Computed values

We ran PET-OMat-S (machine-learned potential) on Cr2WMoN4 (P3m1) (-1.2% biaxial strain in the (0001) plane) and found that its volume per atom is 9.1 Å³/atom.
When gallium(III) phosphide is calculated with GW (G0W0 from PBE), the calculated VBM–CBM gap is 2.20 eV. In experiments on it, the band gap is 2.24 eV (300 K).
When Cu3CTe (Amm2) is calculated with PBE, the mass per unit volume is 7.775 g/cm3, the mean distance to the closest neighbouring atom is 2.184 Å, the a-axis lattice constant is 4.047 Å, the lattice parameter b is 6.346 Å, the lattice parameter c is 5.492 Å and the Te-site bond length averaged over the 5 nearest neighbours is 2.777 Å.
We ran LDA on CaF2-type nickel disilicide (under 8 GPa) and found that its average DOS within approximately ±0.2 eV of the Fermi level is 0.292 states/eV per atom and its mean Fermi velocity ⟨v_F⟩ is 6.670 10⁵ m/s.
We ran PBEsol on PbAlS2F (P4/mmm) (+2.25% shear strain between [001] and [100]) and found that its mean distance to the closest neighbouring atom is 2.309 Å, its shortest Al nearest-neighbour distance is 1.876 Å and its longest Al–X distance (X = first-shell neighbor) is 1.876 Å.
We ran PBEsol on ScInN2 (R-3m) (-1.2% biaxial strain in the (0001) plane) and found that its strain energy per atom is 5.103 meV/atom and its direction-averaged in-plane stress σ_ip (positive for tension) is -5.607 GPa.
We ran PET-OMat-S (machine-learned potential) on TiTaSiGe (Pmmm) (+0.75% biaxial strain in the (001) plane) and found that its volume per atom is 16.1 Å³/atom.
When CdZn3O4 (Pm) (ε_biax = +1.5% in the (001) plane) is calculated with PET-MAD-S 1.6 (machine-learned potential), the volume per atom is 12.9 Å³/atom.
When CsO3Cl (P21/m) is calculated with MACE-MPA-0 (machine-learned potential), the volume per atom is 24.0 Å³/atom. Experimentally, CsO3Cl (R3m) has a volume of 19.67 Å³/atom (298 K, diffraction).
We ran HSE06@PBE on InAlO3 (C2/m) and found that its calculated minimum direct band gap is 4.394 eV.
We ran r2SCAN on hexagonal tungsten silicide (P6222) (ε_biax = +0.75% in the (10-10) plane) and found that its volume per atom is 13.5 Å³/atom. As measured, unstrained WSi2 (I4/mmm) has a volume of 13.48 Å³/atom (diffraction).
When Si4GeSn3 (P2) is calculated with LDA, the E_form is 0.13 eV per atom.
We ran PBE+D3(BJ) on GaBNP (P-6m2) (+0.8% axial strain in the [11-20] direction) and found that its volume per atom is 14.9 Å³/atom.
When Al2AsSb (P3m1) is calculated with SevenNet-0 (machine-learned potential), the arithmetic mean of the Voigt and Reuss shear moduli is 22.21 GPa, the aggregate Young's modulus Y (VRH) is 58.83 GPa, the C11 is 80.05 GPa, the C12 is 41.88 GPa, the C13 is 38.14 GPa and the C33 is 109.2 GPa.
When rhodochrosite (manganese(II) carbonate) (R-3c) is calculated with PBEsol+U, the magnetization M is 0.00 μB per atom.
When WMoO6 (Pmma) (ordering with Pmma symmetry, 67% of pairs unlike) is calculated with vdW-DF2, the E_form is -2.39 eV per atom.
When MgScGaO4 (R3m) is calculated with MACE-MPA-0+D3(BJ) (machine-learned potential), the C44 is 69.39 GPa, the ν_H is 0.323, the polycrystalline longitudinal elastic wave velocity v_l is 7.639 km/s, the transverse wave speed c_T in a polycrystalline solid is 3.906 km/s and the θ_D from the mean sound velocity is 579.3 K.
We ran r2SCAN+D3(BJ) on Au8S (Immm) (started as Immm) and found that its average DOS within approximately ±0.2 eV of the Fermi level is 0.290 states/eV per atom.
When ilmenite-type magnesium metasilicate is calculated with r2SCAN, the volume per atom is 8.7 Å³/atom. In experiments on MgSiO3 (R-3), the volume is 8.75 Å³/atom (diffraction).
We ran PBEsol on WMoN2 (Pmc21) and found that its E_form is -0.51 eV per atom.
When dihafnium nitride (P42/mnm) is calculated with PW91, the calculated VBM–CBM gap is 0.00 eV.
We ran vdW-DF on alpha-stannous oxide (initialized in the P4/nmm phase) and found that its volume per atom is 21.2 Å³/atom. Experiment gives it a volume of 17.46 Å³/atom (diffraction).
We ran r2SCAN+D3(BJ) on Hg3S2Se (Imm2) and found that its lowest optical phonon frequency at Γ (imaginary shown as negative) is 16.99 cm^-1.
When Ga2AlP2Sb (Imm2) is calculated with PBEsol, the E_form is -0.28 eV per atom.
We ran PBE+D3(BJ) on In2GaP2As (P3m1) and found that its volume per atom is 24.7 Å³/atom.
When CuZn4O5 (Imm2) is calculated with MACE-MPA-0 (machine-learned potential), the arithmetic mean of the Voigt and Reuss shear moduli is 31.16 GPa, the aggregate Young's modulus Y (VRH) is 86.19 GPa, the ν_H is 0.383, the polycrystalline longitudinal elastic wave velocity v_l is 5.495 km/s, the transverse wave speed c_T in a polycrystalline solid is 2.393 km/s and the θ_D from the mean sound velocity is 348.0 K.
We ran WC on CuInSn2 (P-3m1) (at the lattice parameters of AuInSn2) and found that its average DOS within approximately ±0.2 eV of the Fermi level is 0.388 states/eV per atom and its mean Fermi velocity ⟨v_F⟩ is 8.793 10⁵ m/s.
When Pb6Zn2S3Se5 (Pm) is calculated with PET-OMAD-S (machine-learned potential) (remark: without LO-TO splitting), the maximum zone-center phonon frequency (no LO-TO splitting) is 317 cm^-1.
We ran PBEsol on barium carbonate (R3m) and found that its calculated minimum direct band gap is 4.605 eV.
When Mg3ZnO4 (P-43m) (ε_biax = -1.5% in the (001) plane) is calculated with PBE (remark: without LO-TO splitting), the maximum zone-center phonon frequency (no LO-TO splitting) is 532 cm^-1.
When 2H-elemental silicon is calculated with Tersoff (force field), the volume per atom is 20.0 Å³/atom. In experiments on Si (Fd-3m), the volume is 20.02 Å³/atom (diffraction).
When a free-standing 2D crystal of tin(II) chloride (at the lattice parameters of PbCl2) is calculated with PBEsol, the mean distance to the closest neighbouring atom is 2.856 Å, the geometric thickness (center to center of the outermost atoms) is 2.870 Å and the Sn-site bond length averaged over the 6 nearest neighbours is 2.856 Å.